Simulation summary

According to OFR2, GaAl3N2P2 (P3m1) (-0.75% biaxial strain in the (11-20) plane) has a volume of 15.1 Å³ per atom.
According to GGA-PBEsol, AgCuMgSiS4 (I-4) has a volume of 19.6 Å³ per atom.
According to PET-OMat-S+D3(BJ) (machine-learned potential), CBrN (I4mm) (at 4 GPa) has a volume of 19.6 Å³ per atom.
According to MACE-MPA-0 (machine-learned potential), UNi<sub>2</sub>B<sub>2</sub>C (I4/mmm) has a volume of 10.7 Å³ per atom.
According to MACE-MPA-0 (machine-learned potential), Ga<sub>3</sub>Al<sub>2</sub>N<sub>4</sub>P (R3m) (at 6 GPa) has a volume of 12.2 Å³ per atom.
According to r2SCAN meta-GGA, SrCa<sub>3</sub>Ir<sub>2</sub>Ag<sub>2</sub>N<sub>2</sub> (Fmmm) has a volume of 20.0 Å³ per atom.
At the mBEEF level, CdAl2Te4 (P-42m) shows a volume of 33.4 Å³ per atom.
At the PET-OMAD-S (machine-learned potential) level, HfV<sub>2</sub>C<sub>2</sub> (C2) shows a volume of 11.7 Å³ per atom.
According to WC, Au<sub>6</sub>InAl (P4/mmm) has a volume of 17.3 Å³ per atom.
According to GGA-PBEsol, SiC (silicon carbide) (P3m1) ((11-20) biaxial strain, ε = -2%) has a volume of 10.0 Å³ per atom. Experimentally, unstrained SiC (R3m) has a volume of 10.33 Å³/atom (diffraction).
According to WC, rhombohedral potassium niobate (R3m) has a volume of 12.8 Å³ per atom. Measurements on KNbO3 (P4mm) find a volume of 12.98 Å³/atom (diffraction).
According to MACE-MPA-0 (machine-learned potential), InAlSb<sub>2</sub> (Cm) has a volume of 26.4 Å³ per atom.
At the rev-vdW-DF2 level, Sn2GeSe6 (R-3) shows a volume of 25.1 Å³ per atom.
At the HSE06 hybrid DFT level, LiRuNiGa (F-43m) shows a volume of 12.0 Å³ per atom.
According to HSE06 hybrid DFT, Be2Zn2STe3 (R3m) has a volume of 23.3 Å³ per atom.
According to rev-vdW-DF2, VSn3Se8 (P2/m) has a volume of 24.5 Å³ per atom.
At the GGA-PBEsol level, Fe<sub>10</sub>CoPd (C2/m) (uniaxial [010] strain of +2%) shows a volume of 11.5 Å³ per atom.
According to MACE-MPA-0 (machine-learned potential), CuHfO3 (R-3) has a volume of 11.8 Å³ per atom.
According to r2SCAN meta-GGA, Pd<sub>4</sub>MnNi<sub>4</sub> (I4/mmm) has a volume of 13.0 Å³ per atom.
According to HSE06 hybrid DFT, PtRhNiAl3 (P4mm) (+2.4% uniaxial strain along [110]) has a volume of 13.2 Å³ per atom.
According to GFN1-xTB (tight binding), B<sub>7</sub>N<sub>4</sub>P<sub>3</sub> (I-4m2) (uniaxial [100] strain of +1%) has a volume of 8.3 Å³ per atom.
According to HSE06+D3, PS<sub>2</sub> (C2/m) has a volume of 19.2 Å³ per atom.
At the MACE-MPA-0 (machine-learned potential) level, MnPd<sub>4</sub>Au (P-1) shows a volume of 15.8 Å³ per atom.
According to GGA-PBEsol, Hf<sub>2</sub>GaN (R-3m) (uniaxial [11-20] strain of -1.5%) has a volume of 15.0 Å³ per atom.